First-principles data

PuNi3-type ThFe3 (R-3m)
functional: r2SCAN
mean atomic volume: 16.4 Å³/atom
observed: volume = 16.27 Å³/atom (diffraction)

C14 Nb2Ni3Si
functional: PBE
mean atomic volume: 13.1 Å³/atom